Experiment gives unstrained Se (P3221) a smallest direct gap of 1.95 eV (at an unstated temperature).
Task: estimate the hybrid DFT (HSE06) result for Se (space group P3₁21) (-1% uniaxial strain along [0001]).
Answer: computed minimum direct band gap 1.189 eV

Q: What does HSE06@PBE give for ordered RuSn₀.₂₅Si₀.₇₅ (space group R3) (on the lattice of Ru4GeSi3) (remark: doubtful: the step to a band edge, which was taken from another method's bands, may not hold here)?
A: The computed minimum direct band gap is 0.360 eV.

Q: What does DFT (r2SCAN) give for AgAlW2O8 (space group P2/c)?
A: The computed minimum direct band gap is 2.476 eV.

Q: What does DFT-PBEsol give for YScAlN3 (space group I4mm) (at 3 GPa)?
A: The computed minimum direct band gap is 0.366 eV.

Task: estimate the DFT (r2SCAN) result for GaLi₂O₄Rh (space group P3̄m1).
Answer: computed minimum direct band gap 1.152 eV

Experiment gives Mo2Se3Te (alloy, P63/mmc) an optical gap of 1.42 eV (1 layer, photoluminescence peak).
Task: estimate the HSE06@PBE result for Mo2Se3Te (space group P3m1) (+1% uniaxial strain along [11-20]).
Answer: computed minimum direct band gap 1.640 eV

Measurements on unstrained CuITe2 (P21/c) find an optical gap of 1.2 eV (single crystal, 298 K, spectral reflectance).
Task: estimate the DFT (r2SCAN) result for CuITe₂ (space group P2₁/c) (+4.5% shear strain between [001] and [010]).
Answer: computed minimum direct band gap 0.994 eV

Task: estimate the PBE0 result for GaO₄ScZn (space group R3m).
Answer: computed minimum direct band gap 4.891 eV

Q: What does DFT-PBE give for Al2PAs (space group R3m) (-1.5% uniaxial strain along [11-20])?
A: The computed minimum direct band gap is 2.077 eV.

Q: What does DFT-PBE give for HfOS (space group P213)?
A: The computed minimum direct band gap is 3.566 eV.

Task: estimate the HSE06@PBE result for K₂Se₅Sn₂ (space group C2/c) (at 3 GPa).
Answer: computed minimum direct band gap 1.681 eV

Q: What does revPBE+D3(BJ) give for AlInPSb (space group Pmm2)?
A: The computed minimum direct band gap is 0.422 eV.

Q: What does DFT-PBE give for GeSi3O8 (space group P3) (-4.5% uniaxial strain along [1-100], other dimensions held)?
A: The computed minimum direct band gap is 4.631 eV.

Task: estimate the DFT-PBE result for In₄MgO₈Zn (space group F4̄3m) (at 6 GPa).
Answer: computed minimum direct band gap 1.718 eV

Experiment gives unstrained SiC (3C, F-43m) a smallest direct gap of 6.0 eV (298 K).
Task: estimate the DFT-PBE result for 4H-SiC (space group P63mc) (+2% uniaxial strain along [0001]).
Answer: computed minimum direct band gap 3.261 eV

Q: What does HSE06@PBE give for Ag₂S₄SnZn (space group I4̄2m)?
A: The computed minimum direct band gap is 1.223 eV.

Experimentally, unstrained Se2Sn (P-3m1) has a smallest direct gap of 1.62 eV (optical measurement).
Task: estimate the PBE+D3(BJ) result for 1T-Se₂Sn (+0.5% uniaxial strain along [1-100]).
Answer: computed minimum direct band gap 0.789 eV

Q: What does HSE06@PBE give for Bi₂O₂Se (space group I4/mmm) (-4.5% uniaxial strain along [001], other dimensions held)?
A: The computed minimum direct band gap is 2.093 eV.

Task: estimate the PBE0@PBE result for ordered AlP₀.₇₅As₀.₂₅ (space group Amm2) (-1.2% biaxial strain in the (001) plane).
Answer: computed minimum direct band gap 2.759 eV

Experimentally, Bi2Se3 (R-3m) has a band gap of 0.35 eV (rhombohedral alpha).
Q: What does PBE0 give for paraguanajuatite (Bi₂Se₃)?
A: The computed minimum direct band gap is 1.107 eV.

Experiment gives OZn (P63mc) a band gap of 3.44 eV.
Task: estimate the HSE06@PBE result for OZn.
Answer: computed minimum direct band gap 2.449 eV

Experimentally, unstrained BaO3Ti (P4mm) has a smallest direct gap of 3.05 eV (298 K, optical absorption).
Task: estimate the B3LYP result for tetragonal BaO₃Ti (+3% biaxial strain in the (100) plane, other dimensions held).
Answer: computed minimum direct band gap 3.965 eV

Task: estimate the HSE06@PBE result for BaO₆SnZr₂ (space group P4/mmm) (at 8 GPa).
Answer: computed minimum direct band gap 4.263 eV

Q: What does HSE06@PBE give for CdMgO₃Zn (space group Cm) (+3% uniaxial strain along [001])?
A: The computed minimum direct band gap is 2.379 eV.